Ti3NbSi2Ge2 in Pmmm, at 8 GPa by r2SCAN+rVV10 => near-Fermi-level density of states (DOS, window half-width ≈ 0.2 eV) 0.526 states/eV per atom
Ag$_{7}$In$_{5}$ in Imm2, orthorhombic, +1.6% [100] uniaxial strain by PET-OMat-S (machine-learned potential) => volume 20.5 Å3/atom
SbScSe$_{2}$Te, two-dimensional structure by DFT-r2SCAN => calculated direct gap E$_{g}$,dir 0.856 eV
Hg$_{2}$NI in R3m, rhombohedral, external pressure of 2 GPa by HSEsol => calculated band gap 0.00 eV
PdNi$_{3}$GeSi$_{3}$ in Pm, monoclinic, under biaxial strain of -1.5% in the (100) plane by DFT-PBE => near-Fermi-level density of states (DOS, window half-width ≈ 0.2 eV) 0.291 states/eV per atom, mean biaxial stress (tension positive) -3.110 GPa
HfSi$_{3}$C$_{4}$ in P3m1, trigonal, external pressure of 3 GPa by DFT-PBE => volume 11.7 Å3/atom
In$_{4}$NPAs$_{2}$ in Cm, monoclinic, under biaxial strain of +2.4% in the (001) plane by DFT-PBEsol => a 15.36 Å, b 4.166 Å, unit-cell parameter c 6.955 Å, theoretical density 5.575 g/cm³, ⟨d$_{NN}$⟩ 2.398 Å, shortest As nearest-neighbour distance 2.576 Å
MgSnS$_{2}$ in P4/mmm, tetragonal by PET-OMat-S (machine-learned potential) => second-order elastic constant C$_{44}$ 24.17 GPa, Poisson's ratio (Hill) 0.278, longitudinal sound speed in the polycrystalline material 5.222 km s⁻¹, transverse elastic wave velocity in the polycrystal 2.896 km s⁻¹, Debye temperature Θ$_{D}$ from the average sound velocity 343.4 K
Cu2NiSe3 in P-6m2, at 3 GPa by SevenNet-l3i5 (machine-learned potential) => volume 19.0 Å3/atom
Sr-åkermanite (distrontium magnesium disilicate) in P$\bar{4}$2$_{1}$m, tetragonal by HSE03 => calculated band gap 6.04 eV [lab value: optical gap = 7.29 eV (powder, 10 K, host exciton peak in synchrotron VUV excitation spectrum)]
Zn$_{2}$MnP$_{2}$O$_{9}$ in I4cm, tetragonal by PBE+U => maximum local spin moment 3.620 Bohr magnetons
TiPtSn in F$\bar{4}$3m, cubic, with the lattice vectors of TiPtGe by DFT-PBE => ⟨d$_{NN}$⟩ 2.592 Å, Sn-site bond length averaged over the 4 nearest neighbours 2.592 Å